{"formula": "BaSi2", "sg": "P4132", "case": "on the lattice of SrSi2", "xc": "PET-OMat-S (machine-learned potential)", "remark": "without LO-TO splitting", "highest phonon wavenumber at q = 0 (without LO–TO splitting) [cm^-1]": 391, "measured": "BaSi2 (orthorhombic, Pnma): highest zone-centre phonon 486 cm⁻¹ (film, Raman microscopy)"}
{"formula": "ordered PbS0.5Se0.5", "sg": "Pmm2, orthorhombic", "xc": "PBE", "mean atomic volume [Å3/atom]": 29}